hexagonal CuTi (space group P-6m2), -1.6% equibiaxial strain in (0001)
functional: MACE-MPA-0 (machine-learned potential)
minimum optical phonon frequency ω_min at the Γ point (imaginary modes negative): 112.7 cm⁻¹

TiSi2GeO8 (space group P-1)
functional: r²SCAN
formation enthalpy: -2.7 eV per atom

BiFe7O12 (space group Cm)
functional: PBE+U
volume: 11 Å3/atom

rhombohedral Al2GaO6Sc (space group R3), R3 ordering, 50% unlike pairs
functional: SevenNet-l3i5 (machine-learned potential)
elastic Debye temperature θ_D: 722.1 K

Li2NbBiO6 (space group R3), +1% uniaxial strain along [0001]
functional: HSE06@PBE
computed E_g: 3.0 eV

wurtzite BP (space group P63mc)
functional: PBEsol
remark: without LO-TO splitting
highest optical phonon frequency at Γ: 808 cm⁻¹
experimental value: BP (zinc blende, F-43m): highest zone-centre phonon 794 cm⁻¹ (300 K, Raman scattering)

monoclinic Al2GaN4Y (space group Pm)
functional: BLYP
average electron effective mass: 0.26 m_e

tetragonal BaMn2O6Sn (space group P4/mmm)
functional: PBEsol
unit cell dimension a: 3.849 Å
c lattice constant: 7.631 Å
theoretical density: 6.784 g/cm3
mean NN distance: 2.060 Å
shortest O nearest-neighbour distance: 1.869 Å
longest O–neighbour distance in the first coordination sphere: 1.946 Å

fcc Co
functional: PBEsol
volume: 10 Å3/atom
experimental value: volume 11.17 Å³/atom (diffraction)

monoclinic Cd2Mg (space group C2/m)
functional: r²SCAN
DOS within ~0.2 eV of E_F: 0.258 states/eV per atom

rhombohedral BiLiO6Sn2 (space group R3)
functional: AM05
average electron effective mass: 0.99 m_e

trigonal BaI2 (space group P-3m1)
functional: PBE+D3(BJ)
relative energy vs. the P-62m polymorph: 92.50 meV/atom

tetragonal O6RuSr2Ti (space group I4/m), [001] axis strained uniaxially by +3%
functional: PBEsol
unit cell dimension a: 5.458 Å
c lattice constant: 8.055 Å
theoretical density: 5.816 g/cm3
mean NN distance: 2.090 Å
shortest O nearest-neighbour distance: 1.931 Å
longest O–neighbour distance in the first coordination sphere: 2.016 Å

rhombohedral ordered Hf0.25Zr0.75Se2 (space group R-3m), pressurized to 7.5 GPa
functional: PBE
volume: 22 Å3/atom

tetragonal HfNbO6Pb2 (space group P4/mmm), +2.25% equibiaxial strain in (100)
functional: PBEsol
total energy per atom referenced to zero strain: 14.83 meV/atom
half-trace of the in-plane stress tensor (compression negative): 7.748 GPa

monoclinic Co2RhRu (space group P2/m)
functional: MACE-MPA-0 (machine-learned potential)
volume: 13 Å3/atom

tetragonal CoFe2Ni (space group P4/mmm)
functional: r²SCAN
net magnetic moment μ: 2.0 μ_B/atom

CaAl2ZrO6 (space group R32), on the lattice of CaAl2TiO6
functional: r²SCAN
remark: doubtful
hole effective mass (harmonic mean over directions): 1.798 m_e

PdNi7 (space group Pmmm)
functional: SevenNet-0 (machine-learned potential)
minimum optical phonon frequency ω_min at the Γ point (imaginary modes negative): 68.08 cm⁻¹

tetragonal LaPdRuSn2 (space group I-4m2), [001] axis strained uniaxially by -0.8%
functional: PBEsol
DOS within ~0.2 eV of E_F: 0.673 states/eV per atom
total energy per atom referenced to zero strain: 0.398 meV/atom
σ_uniaxial (tensile > 0): -0.594 GPa

rock-salt BaO (space group Fm-3m), pressurized to 2 GPa
functional: r²SCAN
unit cell dimension a: 5.537 Å
theoretical density: 6.000 g/cm3
mean NN distance: 2.768 Å
shortest Ba nearest-neighbour distance: 2.768 Å
longest Ba–neighbour distance in the first coordination sphere: 2.768 Å
volumetric change: -2.490 %
experimental value: BaO (NaCl type, Fm-3m) at ambient pressure: a = 5.539 Å (298 K); BaO (rock salt, Fm-3m) at ambient pressure: density 5.992 g/cm³ (298 K, X-ray density)

SSeTi, ultrathin sheet
functional: HSEsol
remark: doubtful
E_vac − E_VBM: 6.8 eV

rhombohedral CuNb (space group R-3m)
functional: revPBE
remark: doubtful: it includes the strain energy of another functional's geometry
formation enthalpy: 0.2 eV per atom

SnSi2N4 (space group Imma)
functional: GFN1-xTB (tight binding)
bulk elastic modulus: 215 GPa